Calculated properties

| Formula | Symmetry | System | experimental value | Method | Result |
|---|---|---|---|---|---|
| PbAl₂ZrO₆ | P4/mmm | - | - | PBEsol | a 3.690 Å; c 7.457 Å; density ρ 7.333 g/cm^3; average nearest-neighbor distance ⟨dNN⟩ 1.986 Å |
| TmSm₂Fe₂Si₃ | Cmcm | - | - | PBE | a 4.080 Å; unit-cell parameter b 10.90 Å; c 13.60 Å |
| sarcopside-type Ni₃P₂O₈ | - | at a pressure of 3 GPa | Ni3P2O8 (P21/c): a = 5.824, b = 4.694, c = 10.101 Å (on the paper's own axes) | PBEsol | a 5.711 Å; unit-cell parameter b 4.633 Å; c 9.976 Å; density ρ 4.607 g/cm^3; average nearest-neighbor distance ⟨dNN⟩ 1.654 Å; min. P–1NN distance 1.531 Å |
| Ni8GeSi7 | Pm | -3% biaxial strain in the (100) plane | - | r2SCAN | a 5.328 Å; unit-cell parameter b 3.228 Å; c 10.88 Å; density ρ 6.556 g/cm^3; average nearest-neighbor distance ⟨dNN⟩ 2.267 Å; min. Ni–1NN distance 2.251 Å |
| HgZn₃Se₂Te₂ | Pmm2 | +0.5% equibiaxial strain in (001) | - | r2SCAN | a 4.256 Å; unit-cell parameter b 4.275 Å; c 12.00 Å; density ρ 6.161 g/cm^3; average nearest-neighbor distance ⟨dNN⟩ 2.558 Å; min. Hg–1NN distance 2.684 Å |
| Zn₂CdGa₂GeO₈ | Cm | -1% [010] uniaxial strain | - | PBE | a 17.73 Å; unit-cell parameter b 3.167 Å; c 5.837 Å; density ρ 5.928 g/cm^3; average nearest-neighbor distance ⟨dNN⟩ 1.970 Å; min. Ga–1NN distance 1.863 Å |
| AuCu3Sn4 | P2/m | +3% uniaxial strain along [100] | - | PBEsol | a 5.290 Å; unit-cell parameter b 4.183 Å; c 7.104 Å; density ρ 9.110 g/cm^3; average nearest-neighbor distance ⟨dNN⟩ 2.654 Å; min. Au–1NN distance 2.645 Å |
| LuMnHg₂ | P4/mmm | - | - | PBEsol | a 3.432 Å; c 6.814 Å; density ρ 13.06 g/cm^3; average nearest-neighbor distance ⟨dNN⟩ 2.916 Å; min. Mn–1NN distance 2.863 Å; maximum first-shell bond length around manganese 2.863 Å |
| TiAl | P2/m | - | TiAl (P4/mmm): density 3.8 g/cm³ | PBEsol | a 4.560 Å; unit-cell parameter b 3.074 Å; c 7.088 Å; density ρ 3.911 g/cm^3; average nearest-neighbor distance ⟨dNN⟩ 2.710 Å; β (conventional cell) 106.4 degrees |
| GdRu₂Ge₂ | I4/mmm | -0.5% equibiaxial strain in (001) | unstrained GdRu2Ge2 (I4/mmm): a = 4.232, c = 9.88 Å (single crystal, 300 K, single-crystal X-ray diffraction) | PBEsol | a 4.191 Å; c 9.903 Å; density ρ 9.636 g/cm^3; average nearest-neighbor distance ⟨dNN⟩ 2.577 Å; min. Gd–1NN distance 3.227 Å; maximum first-shell bond length around gadolinium 3.674 Å |
| GaAl₃N₄ | Pm | +1.2% [100] uniaxial strain | - | PBEsol | a 5.484 Å; unit-cell parameter b 3.119 Å; c 10.06 Å; density ρ 3.990 g/cm^3; average nearest-neighbor distance ⟨dNN⟩ 1.901 Å; min. N–1NN distance 1.887 Å |
| Fe₇Co | P2/m | -1% [010] uniaxial strain | - | PBEsol | a 2.425 Å; unit-cell parameter b 3.910 Å; c 9.203 Å; density ρ 8.592 g/cm^3; average nearest-neighbor distance ⟨dNN⟩ 2.405 Å; min. Co–1NN distance 2.405 Å |
| Ba₂BiTaO₆ | Pmm2 | +1% [001] uniaxial strain | - | PBE | a 4.068 Å; unit-cell parameter b 8.014 Å; c 5.628 Å; density ρ 6.885 g/cm^3; average nearest-neighbor distance ⟨dNN⟩ 2.138 Å; min. Bi–1NN distance 2.207 Å |
| SrCaCu₂O₄ | P4/mmm | - | - | PBEsol | a 3.854 Å; c 6.566 Å; density ρ 5.427 g/cm^3; average nearest-neighbor distance ⟨dNN⟩ 2.079 Å; min. Ca–1NN distance 2.475 Å; maximum first-shell bond length around calcium 2.475 Å |
| TaNb₃As₂P₂ | Pmm2 | -1.2% [001] uniaxial strain | - | r2SCAN | a 3.384 Å; unit-cell parameter b 3.423 Å; c 11.47 Å; density ρ 8.395 g/cm^3; average nearest-neighbor distance ⟨dNN⟩ 2.554 Å; min. Ta–1NN distance 2.518 Å |
| Li₂CuBi | Fm3̄m | at a pressure of 4 GPa | - | PBEsol | a 6.250 Å; density ρ 7.791 g/cm^3; average nearest-neighbor distance ⟨dNN⟩ 2.706 Å; min. Li–1NN distance 2.706 Å; maximum first-shell bond length around lithium 2.706 Å; volume change -7.102 % |
| V2Se5 | I4/mmm | - | - | PBEsol | a 6.386 Å; c 11.48 Å; density ρ 3.523 g/cm^3; average nearest-neighbor distance ⟨dNN⟩ 2.303 Å; min. Se–1NN distance 2.252 Å; maximum first-shell bond length around selenium 2.341 Å |
| Fe₂Co₂Ni | C2/m | - | - | PBE | a 8.289 Å; unit-cell parameter b 2.493 Å; c 6.153 Å; density ρ 8.496 g/cm^3; average nearest-neighbor distance ⟨dNN⟩ 2.469 Å; β (conventional cell) 117.6 degrees |
| Pb2ZrTiO6 | P4mm | -2% biaxial strain in the (001) plane | - | PBEsol | a 3.909 Å; c 8.816 Å; density ρ 8.006 g/cm^3; average nearest-neighbor distance ⟨dNN⟩ 2.045 Å; min. Ti–1NN distance 1.756 Å; maximum first-shell bond length around titanium 1.756 Å |
| LaBi2FeO6 | R3 | at 15 GPa | - | r2SCAN | a 5.840 Å; c 13.33 Å; density ρ 8.966 g/cm^3; average nearest-neighbor distance ⟨dNN⟩ 2.085 Å; min. Fe–1NN distance 1.963 Å; maximum first-shell bond length around iron 2.076 Å |
| Sb₄TeSe | P3̄m1 | - | - | PBEsol | a 4.165 Å; c 22.96 Å; density ρ 6.678 g/cm^3; average nearest-neighbor distance ⟨dNN⟩ 2.931 Å; min. Se–1NN distance 2.909 Å; maximum first-shell bond length around selenium 3.151 Å |
| Cs₂HgO₂ | I4/mmm | +2% equibiaxial strain in (001) | unstrained Cs2HgO2 (I4/mmm): a = 4.35, c = 14.51 Å (diffraction) | PBE | a 4.633 Å; c 14.44 Å; density ρ 5.339 g/cm^3; average nearest-neighbor distance ⟨dNN⟩ 2.346 Å; min. O–1NN distance 2.001 Å; maximum first-shell bond length around oxygen 2.001 Å |
| Ti₂N₂O | Cmc2₁ | -1% [001] uniaxial strain | - | PBE | a 10.11 Å; unit-cell parameter b 6.073 Å; c 5.408 Å; density ρ 2.795 g/cm^3; average nearest-neighbor distance ⟨dNN⟩ 1.858 Å; min. N–1NN distance 1.908 Å |
| cobalt(II) oxide | R3m | - | CoO (cubic, Fm-3m): density 6.43 g/cm³ | PBEsol | a 3.139 Å; c 7.435 Å; density ρ 5.883 g/cm^3; average nearest-neighbor distance ⟨dNN⟩ 1.858 Å; min. Co–1NN distance 1.858 Å; maximum first-shell bond length around cobalt 1.916 Å |
| Cd₄SeTe₃ | Cm | -2.4% equibiaxial strain in (100) | - | r2SCAN | a 17.07 Å; unit-cell parameter b 4.456 Å; c 7.699 Å; density ρ 5.793 g/cm^3; average nearest-neighbor distance ⟨dNN⟩ 2.730 Å; min. Te–1NN distance 2.782 Å |
| alpha-cobalt | P6₃/mmc | +2% equibiaxial strain in (0001) | unstrained Co (α, hcp, P63/mmc): a = 2.51, c = 4.1 Å; unstrained Co (α, hexagonal, P63/mmc): density 8.9 g/cm³ | PBEsol | a 2.504 Å; c 3.918 Å; density ρ 9.204 g/cm^3; average nearest-neighbor distance ⟨dNN⟩ 2.434 Å; min. Co–1NN distance 2.434 Å; maximum first-shell bond length around cobalt 2.504 Å |
| CdSiNSb | P3m1 | +0.75% uniaxial strain along [1-100] | - | PBE | a 3.932 Å; c 6.559 Å; density ρ 5.250 g/cm^3; average nearest-neighbor distance ⟨dNN⟩ 2.094 Å; min. Si–1NN distance 1.711 Å; maximum first-shell bond length around silicon 1.711 Å |
| Ti₂NbTa₂C₅ | R3m | at a pressure of 4.5 GPa | - | r2SCAN | a 3.114 Å; c 38.04 Å; density ρ 9.519 g/cm^3; average nearest-neighbor distance ⟨dNN⟩ 2.193 Å; min. Ta–1NN distance 2.199 Å; maximum first-shell bond length around tantalum 2.220 Å |
| SnReSTe3 | P3m1 | at 2 GPa | - | r2SCAN+D3(BJ) | a 3.527 Å; c 13.84 Å; density ρ 8.018 g/cm^3; average nearest-neighbor distance ⟨dNN⟩ 2.784 Å; ⟨d⟩ from the Sn site to its 3 NNs 2.571 Å |
| Hf3CN2 | P6322 | +0.8% biaxial strain in the (0001) plane | - | r2SCAN | a 5.525 Å; c 5.442 Å; density ρ 13.29 g/cm^3; average nearest-neighbor distance ⟨dNN⟩ 2.289 Å; min. C–1NN distance 2.289 Å; maximum first-shell bond length around carbon 2.289 Å |
| La₂NiTiS₆ | Fm3̄m | - | - | PBEsol | a 9.148 Å; density ρ 5.004 g/cm^3; average nearest-neighbor distance ⟨dNN⟩ 2.446 Å |
| PdNi | P-3m1 | -1% biaxial strain in the (0001) plane | - | PBEsol | a 2.619 Å; c 8.488 Å; density ρ 10.87 g/cm^3; average nearest-neighbor distance ⟨dNN⟩ 2.506 Å; min. Ni–1NN distance 2.408 Å; maximum first-shell bond length around nickel 2.619 Å |